First-principles data

compound	symmetry	functional	compression modulus [GPa]	experimental value
La2MgBi	No. 123	r2SCAN+rVV10	46	-
Sr4Ta3O10	I4/mmm	r²SCAN	172	-
CuSc5S4	C2/m	r²SCAN	97	-
Mg6Ge2Si	Immm	r²SCAN	57	-
MoZnSn4	No. 140	r²SCAN	83	-
BiSbTeSe2	R3m	r2SCAN+rVV10	34	BiSbTeSe2 (alloy, R-3m): bulk modulus 46.5 GPa (high-pressure X-ray diffraction)
Ba3GeO	No. 221	r2SCAN+rVV10	44	-
Ta2Nb5W5	No. 12	r²SCAN	230	-
C9H9Br3N2O3	P-1	r2SCAN+rVV10	14	-
Ca2Mg3Pd2	No. 12	r²SCAN	50	-
FeNiIrZn	No. 119	r²SCAN	208	-
LaIrCu	No. 74	r²SCAN	130	-
Lu2NiSn6	Cmmm	r²SCAN	71	-
CsCl-type CoBe	-	r²SCAN	208	-
CoRu3As8	No. 10	r²SCAN	157	-
Zr2CoCuSn2	No. 156	r²SCAN	115	-